Ba2GaAgO4 (P4/mmm); SevenNet-0 (machine-learned potential) (remark: without LO-TO splitting); highest Γ-point phonon frequency: 520 cm-1
YLuIn2Al4 (P4/mmm); HSE12s; D(E) averaged from about 0.2 eV below to about 0.2 eV above EF: 0.345 states/eV per atom; modulus of rigidity (Hill average): 53.53 GPa; Hill Young's modulus EH: 128.5 GPa; elastic constant C11: 141.5 GPa; elastic constant C12: 35.46 GPa; elastic constant C13: 36.73 GPa
TaCoNiTi (F-43m); PET-OMat-S (machine-learned potential); average volume per atom: 13.9 Å3/atom
Ag3SCl2 (Immm); r2SCAN; volumetric mass density: 5.845 g cm⁻³; average nearest-neighbor distance ⟨dNN⟩: 2.631 Å; unit-cell parameter a: 3.648 Å; lattice parameter b: 5.672 Å; unit-cell edge length c: 11.71 Å; ⟨dNN⟩ (Cl site, 4-fold coordination): 2.742 Å
LuZn2 (P6/mmm); r2SCAN+SOC; average volume per atom: 18.5 Å3/atom
LiSe2 (Pa-3); r2SCAN; calculated band gap: 0.00 eV
Ga4NP2As (P3m1); r2SCAN; average volume per atom: 18.6 Å3/atom
H2Cd2O3 (P-3m1); QSGW; calculated minimum direct band gap: 3.156 eV
Na3LuCl6 (R-3); LDA; reciprocal of the direction-averaged inverse hole effective mass: 1.001 m0
MgSnP2O8 (C2/m), (010) biaxial strain, ε = +0.5%; HSE06+BSE; binding energy of the lowest Q = 0 exciton: 0.718 eV; 589 nm refractive index with excitonic contributions included: 1.787
PbMgSn2S4 (Cmmm), constrained to the PbMgSn2Se4 lattice; PBEsol; calculated band gap: 0.00 eV
Dy2O3 (P-3m1), constrained to the Pm2O3 lattice; HSE06; largest atomic spin magnetic moment: 4.916 Bohr magnetons
NiAg2Cu4 (R3m); SevenNet-0 (machine-learned potential); average volume per atom: 13.7 Å3/atom
CsCl-type CoSi, -4.5% biaxial strain in (001), no Poisson relaxation; r2SCAN (remark: doubtful); D(E) averaged from about 0.2 eV below to about 0.2 eV above EF: 0.428 states/eV per atom
orthorhombic NiGe (Pnma); r2SCAN; D(E) averaged from about 0.2 eV below to about 0.2 eV above EF: 0.270 states/eV per atom
Mn2MoN (R3m); N12; average volume per atom: 10.4 Å3/atom
B5PAs3Sb (R3m), +1% biaxial strain in (0001), no Poisson relaxation; HSE06; calculated band gap: 1.17 eV
Pt2NiAgTi8 (P2/m); PBEsol; average volume per atom: 15.3 Å3/atom
In3AlNP3 (P3m1); PBEsol; elastic constant C44: 28.88 GPa; Hill-averaged Poisson ratio: 0.313; empirically predicted hardness HV: 5.154 GPa; vL (polycrystal): 5.208 km/s; transverse elastic wave velocity in the polycrystal: 2.718 km/s; Debye temperature derived from elastic moduli: 325.6 K
ordered Ta0.5Nb0.5S2 (Pc); r2SCAN+D3(BJ); volumetric mass density: 5.732 g cm⁻³; average nearest-neighbor distance ⟨dNN⟩: 2.457 Å
MgTaRuCu (P4222); PBEsol; average volume per atom: 15.0 Å3/atom
Ga2S3 (Cm); HSE06; unit-cell parameter a: 16.17 Å; lattice parameter b: 3.680 Å; unit-cell edge length c: 9.003 Å; volumetric mass density: 3.214 g cm⁻³; average nearest-neighbor distance ⟨dNN⟩: 2.237 Å; β (conventional cell): 114.7 °; vs observed: Ga2S3 (α): density 3.65 g/cm³
Co2Ni3Al3 (Amm2), under 7.5 GPa pressure; PBEsol+DMFT; largest screened d-shell local moment in the paramagnetic phase: 0.659 Bohr magnetons; largest instantaneous d-shell magnetic moment: 1.483 Bohr magnetons; m*/m_band: 1.867
HCl (Pnma); r2SCAN+D3(BJ) (remark: doubtful: two programs disagree under rev-vdW-DF2); average volume per atom: 18.2 Å3/atom; vs observed: HCl (Cmc21): volume 19.77 Å³/atom (diffraction)